DFT results

Q: What does HSE06@PBE give for ordered Mg₀.₇₅Zn₀.₂₅S₀.₅Se₀.₅ (I4/mmm) (+0.75% uniaxial strain along [100])?
A: The computed E_gap is 0.98 eV.

In experiments on unstrained ZnS (F-43m), the volume is 19.78 Å³/atom (diffraction).
Q: What does PBE give for zinc-blende ZnS (F4̄3m) (-2.4% biaxial strain in the (001) plane)?
A: The mean atomic volume is 19.7 Å3/atom.

Q: What does PET-OMat-S (machine-learned potential) give for Mo3Ru5 (Pmm2)?
A: The G_Hill is 112.8 GPa, the VRH-averaged elastic modulus E is 296.4 GPa, the Poisson's ratio (Voigt–Reuss–Hill average) is 0.314, the longitudinal wave speed cL in a polycrystal is 6.055 km s⁻¹, the transverse wave speed cT in a polycrystalline solid is 3.152 km s⁻¹ and the elastic Debye temperature θD is 430.5 K.

Task: estimate the MACE-MPA-0 (machine-learned potential) result for LuGaSn (Imma).
Answer: mean atomic volume 23.6 Å3/atom

Q: What does PBE give for Sc₆InSnC₂ (Fm3̄m) (+2% uniaxial strain along [110])?
A: The volumetric mass density is 4.631 g cm⁻³, the mean nearest-neighbour distance is 2.458 angstrom, the distance from scandium to the closest atom in its first coordination shell is 2.261 angstrom, the distance from Sc to its farthest first-shell neighbor is 2.286 angstrom and the mean transverse strain ε_trans is -0.351 %.

Task: estimate the PBE result for a two-dimensional crystal of MnGaAlS₄ (+1.5% uniaxial strain in its plane, at right angles to a shortest lattice vector).
Answer: mean nearest-neighbour distance 2.324 angstrom, height difference Δz between the highest and lowest atoms 9.148 angstrom, distance from aluminum to the closest atom in its first coordination shell 2.201 angstrom, distance from Al to its farthest first-shell neighbor 2.354 angstrom and lateral strain ε_lat (in-plane) -0.636 %

Task: estimate the SevenNet-l3i5 (machine-learned potential) result for W₂NbReS₈ (P3m1) (remark: doubtful: it includes the strain energy of another functional's geometry).
Answer: heat of formation -0.71 eV per atom

Q: What does PET-OMat-S (machine-learned potential) give for MgCd4Se5 (I-4m2)?
A: The mean atomic volume is 29.3 Å3/atom.

As measured, unstrained TiC (cubic, Fm-3m) has a bulk modulus of 242 GPa (polycrystal, 293 K).
Task: estimate the MACE-MPA-0 (machine-learned potential) result for TiC (Fm3̄m) (on the lattice of HfC).
Answer: bulk modulus B 110 GPa

Task: estimate the PBEsol result for ordered PdGe₀.₂₅Si₀.₇₅ (Pm).
Answer: DOS near EF (about ±0.2 eV) 0.244 states/eV per atom

Q: What does MACE-MPA-0 (machine-learned potential) give for Si4CSn3 (Pm)?
A: The bulk modulus B is 73 GPa.

Q: What does r2SCAN give for CrNi₃ (R3̄m) (remark: doubtful)?
A: The magnetization M is 0.46 μB/atom.

Q: What does r2SCAN+rVV10 give for ordered Ca₂AlTa₀.₅Nb₀.₅O₆ (I4/mmm)?
A: The mean atomic volume is 11.5 Å3/atom.

Task: estimate the HSE06@PBE result for NaLaZr₂O₆ (P4/mmm) (at 2 GPa).
Answer: computed E_gap 5.01 eV

Task: estimate the r2SCAN result for In2NiAg (F-43m) (remark: doubtful: the cell is unstable against strain in DFT).
Answer: elastic constant C11 70.69 GPa, elastic constant C12 98.11 GPa and elastic constant C44 15.51 GPa

Experimentally, FeP2 (oP6, Pnnm) has a = 4.99 Å (on the paper's own axes). Experimentally, unstrained FeP2 (Pnnm) has a density of 5.12 g/cm³ (X-ray).
Task: estimate the PBEsol result for marcasite-type FeP₂ (Pnnm) (+3% biaxial strain in the (001) plane).
Answer: unit-cell edge length a 5.070 angstrom, cell parameter along the b axis 5.752 angstrom, unit-cell parameter c 2.651 angstrom, volumetric mass density 5.059 g cm⁻³, mean nearest-neighbour distance 2.263 angstrom and distance from iron to the closest atom in its first coordination shell 2.263 angstrom